First-principles data

Q: What does PBEsol give for tetragonal bismuth(III) oxide (Bi2O3) (#117)?
A: The cell volume per atom is 18.3 Å³/atom.
As measured, it has a volume of 16.86 Å³/atom (diffraction).

Q: What does PET-MAD-S 1.6 (machine-learned potential) give for monoclinic As3Ga2In4P3 (#8) (-1% biaxial strain parallel to (001))?
A: The cell volume per atom is 24.8 Å³/atom.